Computed values

| crystal | space group | system | experimental value | theory | remark | result |
|---|---|---|---|---|---|---|
| SnO2 | I-42d | - | SnO2 (P42/mnm): volume 11.92 Å³/atom (diffraction) | DFT (r2SCAN) | - | average volume per atom 22.4 Å³/atom |
| GeS | - | sheet, +0.75% uniaxial strain along a shortest lattice vector | - | HSE06@PBE | - | E$_{vac}$ − E$_{VBM}$ 5.49 eV |
| PtSi | P6$_{3}$mc, hexagonal | - | PtSi (MnP type, Pnma): density 12.4 g/cm³ | DFT-PBEsol | - | crystallographic density D$_{x}$ 9.848 g/cm³; average distance from each atom to its closest neighbor 2.322 Å; lattice parameter a 3.524 Å; c-axis lattice parameter 6.998 Å; closest interatomic contact involving platinum 2.322 Å |
| spinel Sn3N4 | Fd-3m | at 12 GPa | Sn3N4 (γ, spinel, Fd-3m) at ambient pressure: band gap 1.6 eV (direct, approximate) | DFT (r2SCAN) | - | theoretical smallest direct gap 1.496 eV |
| Nb3MoCo12 | P4/mmm | - | - | SevenNet-0 (machine-learned potential) | - | C44 76.33 GPa |
| Ag$_{2}$HgSiO$_{4}$ | Pc, monoclinic | -0.8% uniaxial strain parallel to [010] | - | DFT-PBEsol | - | largest Hg–ligand distance in the first coordination shell 2.341 Å; mean lateral strain ε$_{lat}$ 0.371 % |
| GaSbTe$_{3}$ | - | two-dimensional structure | - | DFT-PBE | - | average distance from each atom to its closest neighbor 2.894 Å; separation of the outermost nuclei along the surface normal 7.290 Å; lattice parameter a 4.124 Å; lattice constant b 7.264 Å; mean distance between the gallium site and the 6 closest atoms 2.938 Å |
| Zn$_{2}$SSe | P$\bar{4}$m2, tetragonal | +1.2% uniaxial strain parallel to [001] | - | GW (G0W0@PBE) | - | theoretical smallest direct gap 2.392 eV |
| 3R delafossite YCuO$_{2}$ | - | under 1.5 GPa | - | DFT-PBEsol | - | m$_{e}$* 0.64 m_0 |
| CoCu$_{3}$Al$_{3}$ | R3m, rhombohedral | (0001)-plane biaxial strain: +1.2% | - | DFT-PBEsol | - | theoretical band gap 0.00 eV |
| Hf3Ta3C4 | P3m1 | - | - | DFT (r2SCAN) | - | crystallographic density D$_{x}$ 13.18 g/cm³; average distance from each atom to its closest neighbor 2.199 Å; lattice parameter a 3.224 Å; c-axis lattice parameter 15.77 Å; avg. 1NN shell distance (Ta site) 2.213 Å |
| Sc$_{2}$AlN$_{3}$ | C2/m, monoclinic | - | - | DFT-PBE | - | E$_{form}$ -1.54 eV/atom |
| MgSnN$_{2}$ | P3m1, trigonal | (0001)-plane biaxial strain: -1% | unstrained MgSnN2 (alloy, Fm-3m): band gap 2.3 eV | HSE03 | - | theoretical smallest direct gap 0.510 eV |
| K4ZnP2 | R-3m | +4.5% shear strain between [0001] and [1-100] | - | SCAN | - | E$_{strain}$ 0.974 meV/atom; shearing stress (τ) 0.237 GPa |
| Ga$_{2}$NP | P$\bar{6}$m2, hexagonal | - | - | r²SCAN+D3(BJ) | - | crystallographic density D$_{x}$ 4.369 g/cm³; average distance from each atom to its closest neighbor 2.088 Å; lattice parameter a 3.616 Å; mean distance between the gallium site and the 3 closest atoms 2.088 Å |
| Ba$_{3}$ZrTi$_{2}$O$_{9}$ | P4mm, tetragonal | under 10 GPa | - | PET-OMat-S (machine-learned potential) | - | average volume per atom 13.1 Å³/atom |
| w-BN | P63mc | +1% biaxial strain in the (0001) plane | unstrained BN (phase not stated): band gap 6.4 eV (300 K, indirect) | GW (G0W0@PBE) | - | theoretical band gap 6.84 eV |
| tetragonal PbTiO$_{3}$ | P4mm, tetragonal | - | - | optB88-vdW | doubtful | m$_{e}$* 0.78 m_0 |
| tetragonal SrZrO3 | I4/mcm | - | SrZrO3 (Pnma): volume 13.79 Å³/atom (diffraction) | MACE-MPA-0 (machine-learned potential) | - | average volume per atom 14.4 Å³/atom |
| Mo$_{2}$CoAl | F$\bar{4}$3m, cubic | lattice fixed to that of Cr$_{2}$CoAl | - | PW91 | doubtful | N(E) within ~0.2 eV of E$_{F}$ 0.443 states/eV per atom |
| MoReS$_{4}$ | R3m, rhombohedral | under 6 GPa | - | rev-vdW-DF2 | - | N(E) within ~0.2 eV of E$_{F}$ 0.577 states/eV per atom |
| SnWSe4 | P2/m | - | - | rev-vdW-DF2 | - | crystallographic density D$_{x}$ 7.136 g/cm³; average distance from each atom to its closest neighbor 2.580 Å; lattice parameter a 5.799 Å; lattice constant b 3.587 Å; c-axis lattice parameter 6.929 Å; conventional-cell β 93.12 deg |
| Ti3NbCo8 | P-4m2 | +1% uniaxial strain along [110] | - | DFT-PBE | - | N(E) within ~0.4 eV of E$_{F}$ 1.421 states/eV per atom |
| HfZrWN$_{3}$ | P3m1, trigonal | - | - | DFT (LDA) | - | N(E) within ~0.2 eV of E$_{F}$ 0.419 states/eV per atom |
| Sr$_{3}$ZrTi$_{2}$O$_{9}$ | P$\bar{3}$m1, trigonal | (11$\bar{2}$0)-plane biaxial strain: +1.5% | - | DFT-PBEsol | - | E$_{strain}$ 5.401 meV/atom; avg. in-plane stress (+ = tension) 4.727 GPa |
| GeSi2 | Imm2 | +1.6% biaxial strain in the (001) plane, other dimensions held | - | HSE06@PBE | - | theoretical band gap 0.95 eV |
| CsLaAl$_{2}$Ge$_{2}$ | Pmm2, orthorhombic | (001)-plane biaxial strain: +1.2% | - | DFT-PBE | doubtful | E$_{strain}$ 1.810 meV/atom |
| Co2Ni2GeSi | P-6m2 | - | - | DFT-PBE | - | E$_{form}$ -0.30 eV/atom |
| gray antimony (Sb) | - | -2.25% uniaxial strain parallel to [1$\bar{1}$00] | - | WC | - | softest optical mode frequency at q = 0 (negative if unstable) 82.38 cm-1 |
| cubic pyrochlore Ca$_{2}$Ta$_{2}$O$_{7}$ | - | (111)-plane biaxial strain: +1.5% | unstrained Ca2Ta2O7 (Fd-3m): volume 12.67 Å³/atom (diffraction) | CHGNet 0.3.0 (machine-learned potential) | - | average volume per atom 13.6 Å³/atom |
| Ta$_{3}$Nb$_{3}$Pb$_{2}$ | Pmm2, orthorhombic | - | - | DFT-PBE | - | N(E) within ~0.2 eV of E$_{F}$ 1.194 states/eV per atom |
| LaFeSi | P4/nmm, tetragonal | -3% uniaxial strain parallel to [001] | unstrained LaFeSi (tetragonal layered 111-type, P4/nmm): a = 4.11, c = 7.16 Å (powder X-ray diffraction) | DFT-PBEsol | - | lattice parameter a 4.065 Å; c-axis lattice parameter 6.810 Å; crystallographic density D$_{x}$ 6.576 g/cm³; average distance from each atom to its closest neighbor 2.529 Å; shortest bond length from La to its first coordination sphere 2.967 Å; largest La–ligand distance in the first coordination shell 3.259 Å |